{"compound": "Zn7S6Se", "space_group": "R3m", "method": "PBE", "formation energy [eV per atom]": -0.8}
{"compound": "strontium metaplumbate", "space_group": "Cmcm, orthorhombic", "experiment": "SrPbO3 (Pnma): formation enthalpy -949.4 kJ/mol (powder, 298.15 K, isoperibol solution calorimetry in 6M HCl)", "method": "r2SCAN", "remark": "doubtful: it includes the strain energy of another functional's geometry", "formation energy [eV per atom]": -1.9}
{"compound": "Pb3ZrTi2O9", "space_group": "Cm", "method": "PBE", "remark": "doubtful: it includes the strain energy of another functional's geometry", "formation energy [eV per atom]": -2.5}
{"compound": "Cs3As5O9", "space_group": "P31m, trigonal", "method": "PBEsol", "formation energy [eV per atom]": -1.5}
{"compound": "TlVO2F2", "space_group": "P21, monoclinic", "method": "PBE+U", "formation energy [eV per atom]": -2.4}
{"compound": "KBiTi2O6", "space_group": "Pmm2, orthorhombic", "method": "MACE-MPA-0 (machine-learned potential)", "formation energy [eV per atom]": -2.6}
{"compound": "InGaS2", "space_group": "P-6m2, hexagonal", "method": "PBEsol+D3(BJ)", "formation energy [eV per atom]": -0.7}
{"compound": "TiFeCoNi", "space_group": "P4mm, tetragonal", "method": "PBE", "formation energy [eV per atom]": -0.2}
{"compound": "HfTi2VO8", "space_group": "Pmmm, orthorhombic", "method": "PBE", "remark": "doubtful: it includes the strain energy of another functional's geometry", "formation energy [eV per atom]": -2.9}
{"compound": "AlCo", "space_group": "C2/m, monoclinic", "experiment": "AlCo (Pm-3m): formation enthalpy -0.572 eV/atom (298 K)", "method": "PET-OMat-S (machine-learned potential)", "formation energy [eV per atom]": -0.4}
{"compound": "L12 VPt3", "experiment": "VPt3 (I4/mmm): formation enthalpy -110 kJ/mol (direct synthesis calorimetry at 1473 K)", "method": "MACE-MPA-0 (machine-learned potential)", "formation energy [eV per atom]": -0.4}
{"compound": "SiGeO4", "space_group": "P-421m, tetragonal", "method": "PBEsol", "remark": "doubtful: it includes the strain energy of another functional's geometry", "formation energy [eV per atom]": -2.2}
{"compound": "perovskite-type rubidium niobate", "space_group": "Amm2, orthorhombic", "method": "r2SCAN", "formation energy [eV per atom]": -2.8}
{"compound": "Ir2GaAs", "space_group": "P-6m2, hexagonal", "method": "PBE", "formation energy [eV per atom]": -0.2}
{"compound": "CoPd", "space_group": "Pmm2, orthorhombic", "system": "FM", "method": "SCAN", "remark": "doubtful: it includes the strain energy of another functional's geometry", "formation energy [eV per atom]": 0.0}
{"compound": "Al8P7As", "space_group": "R3m, rhombohedral", "method": "MACE-MPA-0 (machine-learned potential)", "formation energy [eV per atom]": -0.6}